Computed values

Ir<sub>3</sub>Co (space group Pm-3m) by DFT-PBEsol -> density 20.03 g/cm³, mean distance to the nearest neighbour 2.651 Å, lattice constant a 3.749 Å, mean distance from Ir to its 12 nearest neighbours 2.651 Å, mean distance from Co to its 12 nearest neighbours 2.651 Å
PdNiGe (space group P4/nmm) by DFT-PBE -> volume 13.9 Å³ per atom
TiZrHfN<sub>3</sub> (space group P3m1) by PET-MAD-S 1.6 (machine-learned potential) -> bulk modulus 223 GPa
MoWO<sub>4</sub> (space group Cm), sheet, 2 layers thick by DFT (LDA) -> calculated band gap 0.94 eV
zincblende aluminium antimonide, (110) surface plane, d<sub>slab</sub> = 8.7 Å by TPSS -> electron affinity 4.17 eV [experiment: electron affinity = 3.65 eV (single crystal, (110) face, photoelectric threshold minus gap)]
SbI3ClF7 (space group P1) by PBE0 -> calculated band gap 3.56 eV
CuNaCl<sub>2</sub> (space group P3m1) by DFT-PBE -> shear modulus (Hill average) 3.17 GPa, Young's modulus (Hill average) 9.16 GPa, elastic constant C11 36.08 GPa, elastic constant C12 23.42 GPa, elastic constant C13 19.53 GPa, elastic constant C33 48.90 GPa
Al<sub>4</sub>CuRh (space group I422), (100) surface plane, d<sub>slab</sub> = 9.0 Å by DFT-PBEsol -> surface energy 1.71 J/m²
2H-WS2 (space group P63/mmc), sheet, 2 layers by r2SCAN+D3(BJ) -> cleavage energy 0.48 J/m²
GeSiO4 (space group Cmmm), (100) surface, 9.1 Å film by DFT-PBEsol -> calculated band gap 2.50 eV
MoWS<sub>2</sub>Se<sub>2</sub> (space group Pm) by GFN1-xTB (tight binding) (remark: doubtful: it relaxed to a cell whose proportions differ from the given one's by over 8%) -> calculated widest gap near the Fermi level 1.231 eV, calculated gap between filled and empty levels 1.231 eV [experiment: MoWS2Se2 (alloy, P63/mmc): optical gap = 1.74 eV (nanostructure, UV-Vis absorbance)]
GaScYN<sub>3</sub> (space group P3m1), substitutional C on the N site (C<sub>N</sub>) (next to 3 Ga and 3 Y), -3% biaxial strain in the (0001) plane, 1/12 doping by DFT-PBE -> substitution energy 3.43 eV
sphalerite-type zinc telluride, (110) surface plane, d<sub>slab</sub> = 6.4 Å by HSE06@PBE -> ionization potential 5.62 eV [experiment: ionisation energy = 5.75 eV ((110) face)]
Cd<sub>2</sub>SSe (space group P3m1), (11-20) surface plane, d<sub>slab</sub> = 6.3 Å by HSE06@PBE -> calculated band gap 2.69 eV
Bi<sub>2</sub>NiPd (space group P-3m1), (11-20) surface plane, d<sub>slab</sub> = 8.4 Å by DFT-PBEsol -> surface energy 0.87 J/m²
PtS2 (space group P-3m1), sheet, 3 layers by DFT-r2SCAN (remark: doubtful: it includes the strain energy of another functional's geometry) -> cleavage energy -0.12 J/m²